Simulation summary

Crystal; Symmetry; experiment; Method; Mean atomic volume [Å^3/atom]
SrIrTeO6; P312; -; DFT-r2SCAN; 14
indium gallium nitride InGa3N4; #156; -; DFT-r2SCAN; 12
Sr2ErMoO6; P21/c; -; r2SCAN+U; 14
beta-cobalt oxyhydroxide; -; CoO2H (P63/mmc): volume 7.77 Å³/atom (diffraction); r2SCAN+U; 8